Computed values

Formula, Space group, Case, Theory, Calculated lowest direct bandgap [eV], observed
MgZn3S4, P3m1, "(11-20) surface, 9.6 Å film", RPBE, 3.264, "Zn0.75Mg0.25S (alloy, P63mc): band gap 3.95 eV (film, 300 K, optical transmission)"